DFT results

## SnGeSiN4 (Pm), Bi substituting for Si (site 2 of 2), 1 in 4
GGA-PBEsol results
length of lattice vector a: 8.299 Å
cell parameter along the b axis: 3.206 Å
cell parameter along the c axis: 8.235 Å
⟨d_NN⟩ (dopant site, 4-fold coordination): 2.171 Å
volume change per atom: 5.824 %

## NaCl-type calcium selenide
GGA-PBEsol results
mean atomic volume: 25 A^3/atom

## AlAs4B4Sb (No. 8)
PET-OMAD-S (machine-learned potential) results
K_0: 107 GPa

## CdHgTe3Zn (No. 44)
PET-MAD-S 1.6 (machine-learned potential) results
mean atomic volume: 33 A^3/atom

## (11-20)-oriented GeSi3 surface (No. 160), slab thickness 7.8 Å, H-passivated
GGA-PBEsol results
CBM depth below vacuum: 3.6 eV

## (11-20)-oriented WC-type vanadium nitride surface (No. 187), 8.1 Å thick film
WC results
electronic density of states near the Fermi level (within about 0.2 eV): 0.613 states/eV per atom

## Hf2N2O (C2/m), (100) surface, 4.4 Å film
GGA-PBEsol results
ionization potential (IP): 4.9 eV

## Al3In3O12W (No. 146)
r²SCAN results
remark: doubtful: it includes the strain energy of another functional's geometry
heat of formation: -2.4 eV/atom

## RuIr (P-6m2)
MACE-MPA-0 (machine-learned potential) results
mean atomic volume: 14 A^3/atom

## chalcopyrite ZnSnAs2 (I-42d), (110) surface, 4.1 Å film
GGA-PBEsol results
mean NN distance: 2.465 Å
slab thickness between the outermost nuclei: 2.744 Å
minimum interatomic distance: 2.404 Å

## rock-salt HfN (Fm-3m), neutral N vacancy, 32-atom cell, N-rich
PW91 results
remark: doubtful: it includes the strain energy of another functional's geometry
formation enthalpy: 3.2 eV

## (11-20)-oriented Cu2GaO4Sc surface (No. 164), 7.7 Å thick film
HSE results
CBM depth below vacuum: 2.6 eV

## Br4ClI3In4Tl4 (No. 107)
DFT-LDA results
mean atomic volume: 30 A^3/atom

## AsBrCd2 (No. 156), antimony dopant on a cadmium site (4-fold site), 1 out of 18
GGA-PBEsol results
remark: doubtful: the moment doesn't fit the electron count, so bands are partly filled on this k-mesh
M_tot per cell: 2 μB
max. atomic spin moment m_s: 0.422 μB

## MoNTi (No. 156)
PET-OMat-S (machine-learned potential) results
lowest optical phonon frequency at Γ (imaginary shown as negative): 169.7 cm^-1

## SSeW (No. 164), two-dimensional crystal, 3-layer slab
GGA-PBEsol results
calculated energy gap: 0.9 eV
experiment: SSeW (P3m1): optical gap 1.89 eV (film, 1 layer, 4 K, reflectance contrast and photoluminescence)

## (001)-oriented scheelite-type barium tungstate surface (No. 88), 6.5 Å thick film
GGA-PBE results
mean NN distance: 1.958 Å
slab thickness between the outermost nuclei: 5.015 Å
minimum interatomic distance: 1.785 Å

## (111)-oriented sodium telluride surface (No. 225), 8.4 Å thick film
PET-OMat-S (machine-learned potential) results
surface formation energy: 0.2 J m⁻²

## Cd3Hg3S2Se4 (No. 156)
TPSS results
remark: doubtful: it includes the strain energy of another functional's geometry
heat of formation: -0.4 eV/atom

## FeB-type TiSi (Pnma), (100) surface, 13.1 Å film
r2SCAN+rVV10 results
surface formation energy: 2.7 J m⁻²

## Cd4ZnSe5 (I-4m2), P substituting for Se (site 1 of 3), 20% P
DFT-LDA results
calculated largest energy gap near the Fermi level: 0.341 eV
calculated highest occupied to lowest unoccupied eigenvalue gap: 0.000 eV

## K5Ca2Bi3 (I4/mmm), (100) surface, 5.7 Å film
PET-OMAD-S (machine-learned potential) results
surface formation energy: 0.3 J m⁻²

## alpha-strontium disilicide
r2SCAN+D3(BJ) results
heat of formation: -0.5 eV/atom
experiment: SrSi2 (I41/amd): formation enthalpy -120.9 kJ/mol (298 K, Knudsen effusion mass spectrometry and weight loss)

## (11-20)-oriented CFKO3Sr surface (No. 187), 5.2 Å thick film
GGA-PBE results
CBM depth below vacuum: 1.7 eV